| crystal | space group | case | measured | functional | remark | result |
|---|---|---|---|---|---|---|
| HgCdSTe | R3m | +1% biaxial strain in the (0001) plane | - | rev-vdW-DF2 | - | E_strained − E_unstrained 1.373 meV per atom; direction-averaged in-plane stress σ_ip (positive for tension) 0.678 GPa |
| orthorhombic ordered CrSeCl₀.₅I₀.₅ | Pmm2 | +1% isotropic strain within the (001) plane | - | rev-vdW-DF2 | - | largest local magnetic moment (spin contribution) 2.997 μ_B; E_strained − E_unstrained 1.641 meV per atom; direction-averaged in-plane stress σ_ip (positive for tension) 1.127 GPa |
| Sc2SbS | R-3m | - | - | r²SCAN | - | density 4.752 g/cm^3; average distance from each atom to its closest neighbor 2.720 Å; length of lattice vector a 3.884 Å; c-axis lattice parameter 19.55 Å; Sb-site bond length averaged over the 6 nearest neighbours 2.889 Å |
| rhombohedral Ca₃Fe₂O₆ | R3̄c | - | - | r²SCAN | - | magnetic moment per atom 0.55 μB per atom |
| hexagonal Ba₂I₆Sr | P6̄2m | +1.6% axial strain in the [112̄0] direction | - | HSE06 | - | length of lattice vector a 9.153 Å; c-axis lattice parameter 5.021 Å; density 5.064 g/cm^3; average distance from each atom to its closest neighbor 3.527 Å; shortest Ba–neighbor distance in the first coordination shell 3.492 Å; d_max from Ba to its first coordination shell 3.812 Å |
| rhombohedral NiP₂Si | R3m | - | - | BEEF-vdW | - | DOS within ~0.4 eV of E_F 0.401 states/eV per atom |
| RaCr2Bi2 | I4/mmm | - | - | GGA-PBEsol | not the ground state | ΔE_f 0.13 eV atom⁻¹ |
| cubic NiTa₇ | Pm3̄ | - | - | HSE06 | - | ΔE_f 0.01 eV atom⁻¹ |
| tetragonal As₂NbSi₂Ti | P4mm | - | - | GGA-PBEsol | - | DOS within ~0.2 eV of E_F 0.304 states/eV per atom; G_H 111.7 GPa; Hill-averaged Young's modulus 269.2 GPa; stiffness matrix element C11 279.4 GPa; stiffness matrix element C12 94.15 GPa; stiffness matrix element C13 77.38 GPa |
| tetragonal Co₄Ga₂MgTa | P4/mmm | +2.25% axial strain in the [110] direction | - | LDA | - | magnetic moment per atom 0.00 μB per atom |
| monoclinic K₂RbS₆Yb₃ | C2/m | - | - | r²SCAN | - | density 4.682 g/cm^3; c-axis lattice parameter 7.757 Å; angle β between the conventional lattice vectors a and c 107.4 °; Rb-site bond length averaged over the 6 nearest neighbours 3.247 Å |
| rhombohedral KNbO₃ | - | applied [112̄0]–[11̄00] shear of +2.25% | - | GGA-PBEsol | - | calculated direct gap E_g,dir 2.971 eV |
| C6H4ClN3 | P-1 | - | - | rVV10 | doubtful | harmonic mean of the directional hole effective masses 4.204 m_0 |
| cubic Fe₂GeHf | Fm3̄m | - | - | GGA-PBEsol | - | longitudinal sound speed in the polycrystalline material 5.641 km/s; transverse acoustic velocity v_T in polycrystalline form 3.135 km/s; Θ_D (elastic) 443.9 K |
| ilmenite-type CuO₃V | R3̄ | +4.5% axial strain in the [0001] direction | - | GGA-PBEsol | - | atomic volume 9.9 Å3/atom |
| TiMoPtSi3 | Amm2 | - | - | GGA-PBEsol | - | atomic volume 14.3 Å3/atom |
| B20 FeSi | - | - | - | PET-OMat-S (machine-learned potential) | - | frequency of the lowest Γ-point optical mode (negative values denote imaginary frequencies) 207.9 1/cm |
| hexagonal CaCdOS | P6₃mc | - | - | r²SCAN | - | calculated band gap E_g 2.21 eV |
| monoclinic Bi₂ClS₄Y | C2/m | - | - | GGA-PBEsol | - | bulk modulus B_0 53 GPa |
| orthorhombic ordered HgSi₀.₂₅Ge₀.₇₅ | Pmm2 | - | - | HSE06 | - | DOS within ~0.2 eV of E_F 0.425 states/eV per atom |
| cubic InPd₃ | Pm3̄m | -0.8% axial strain in the [111] direction | - | vdW-DF3-opt1 | - | atomic volume 15.8 Å3/atom |
| tetragonal Al₁₁Ti₅ | P4mm | - | - | OFR2 | - | DOS within ~0.4 eV of E_F 0.459 states/eV per atom |
| hexagonal OZr | - | - | - | BLYP | - | DOS within ~0.2 eV of E_F 0.062 states/eV per atom |
| monoclinic MoSSe | Cm | - | MoSSe (P3m1): optical gap 1.68 eV (film, 1 layer, photoluminescence) | PBEsol+DMFT | - | calculated band gap E_g 0.88 eV |
| hexagonal BaGe₅ | P6/mmm | - | - | r²SCAN+rVV10 | doubtful | DOS within ~0.2 eV of E_F 0.296 states/eV per atom |
| tetragonal AuFPbTe | P4/nmm | same cell size and shape as AgPbTeF | - | HSE06 | - | calculated band gap E_g 0.89 eV |
| rhombohedral In₃La₄ | R3̄ | - | - | r²SCAN | - | stiffness matrix element C33 77.56 GPa; stiffness matrix element C44 14.94 GPa; ν_VRH 0.318; longitudinal sound speed in the polycrystalline material 3.168 km/s; transverse acoustic velocity v_T in polycrystalline form 1.638 km/s; Θ_D (elastic) 173.0 K |
| tetragonal Cr₂LaSi₂ | I4/mmm | -0.8% axial strain in the [110] direction | - | MACE-MPA-0 (machine-learned potential) | - | atomic volume 17.9 Å3/atom |
| cubic NTi | Pm3̄m | - | NTi (fcc metal lattice, Fm-3m): formation enthalpy -337.9 kJ/mol (298 K) | GGA-PBEsol | - | ΔE_f -0.85 eV atom⁻¹ |
| pyrite-type P₂Pt | Pa3̄ | - | - | HSE06 | - | calculated band gap E_g 1.68 eV |
| cubic Ni₂SbTi | Fm3̄m | - | - | r²SCAN | - | DOS within ~0.2 eV of E_F 0.451 states/eV per atom; mean Fermi velocity ⟨v_F⟩ 4.571 10⁵ m/s |
| tetragonal Au₃CrNi₄ | I4/mmm | - | - | GGA-PBEsol | - | DOS within ~0.2 eV of E_F 1.020 states/eV per atom; degree of spin polarisation around E_F 42.41 %; largest local magnetic moment (spin contribution) 2.499 μ_B; MCA energy (positive for easy-axis anisotropy) -0.008 meV per atom; K_MCA (> 0 for an easy axis) -0.096 MJ/m³; m_L (most magnetic element) 0.039 μ_B |